With PBEsol, we obtain for LiTlZn<sub>2</sub>H<sub>6</sub> (#123) (at 5 GPa) a lattice constant a of 3.526 Å, a c of 7.532 Å, a D<sub>calc</sub> of 6.175 g/cm³, an average nearest-neighbor distance of 1.914 Å and a ⟨d⟩ from the Li site to its 12 NNs of 2.448 Å. In experiments on SiO2 (P3221), the volume is 13.03 Å³/atom (diffraction). With Tersoff (force field), we obtain for SiO2 (Fddd) an average volume per atom of 14.9 Å^3/atom. Calculations on Ge<sub>5</sub>SiN<sub>8</sub> (#82) with r2SCAN yield an average volume per atom of 11.0 Å^3/atom. Calculations on AgLiZnS2 (I-4m2) with WC yield an enthalpy of formation of -0.47 eV/atom. With LDA, we obtain for In<sub>2</sub>NAs (#156) (lattice fixed to that of In<sub>2</sub>NP) (remark: without LO-TO splitting) a highest-frequency Γ mode without LO–TO splitting of 517 1/cm. Calculations on YScSi<sub>2</sub>O<sub>7</sub> (#5) (C2 configuration, 100% heteroatomic pairs) with MACE-MPA-0 (machine-learned potential) yield an average volume per atom of 12.5 Å^3/atom. With r2SCAN, we obtain for TaNb<sub>5</sub>C<sub>6</sub> (#174) a lattice constant a of 5.310 Å, a c of 6.003 Å, a D<sub>calc</sub> of 8.129 g/cm³, an average nearest-neighbor distance of 2.166 Å, a shortest Nb–X distance (X in the first shell) of 2.146 Å and a maximum first-shell bond length around niobium of 2.218 Å. With PET-OMAD-S (machine-learned potential), we obtain for dilithium chromate (#63) a bulk modulus K of 54 GPa. Calculations on PbCaTiSnO<sub>6</sub> (#216) with rSCAN yield a calculated direct band gap of 3.534 eV. With PBEsol, we obtain for HfZrN<sub>2</sub> (#12) ((010) biaxial strain, ε = +0.8%) a calculated bandgap of 0.00 eV. Calculations on manganese silicon nitride (#33) (ferromagnetic) with HSE06 yield a highest spin magnetic moment among all atomic sites of 4.094 μ_B. With PBE, we obtain for CdHgSe<sub>2</sub> (#156) (+0.75% strain applied along the [1-100] axis) (remark: without LO-TO splitting) a highest-frequency Γ mode without LO–TO splitting of 168 1/cm. Calculations on a two-dimensional structure of gallium(II) telluride (biaxial in-plane strain ε = +6%) with r2SCAN yield a minimum optical phonon frequency ω<sub>min</sub> at the Γ point (imaginary modes negative) of 45.49 1/cm. With r2SCAN, we obtain for V<sub>8</sub>Mn<sub>2</sub>O<sub>15</sub>F<sub>5</sub> (#38) a calculated E<sub>g</sub> sampled on the k-grid (possibly larger than the full-zone gap, set to 0 when less than 0.1 eV) of 0.00 eV. With PBEsol, we obtain for Y<sub>3</sub>Au<sub>4</sub> (#148) an average volume per atom of 21.7 Å^3/atom. With PBE, we obtain for Mg<sub>5</sub>CdO<sub>6</sub> (#12) ((001) biaxial strain, ε = -0.75%) a calculated direct band gap of 3.030 eV.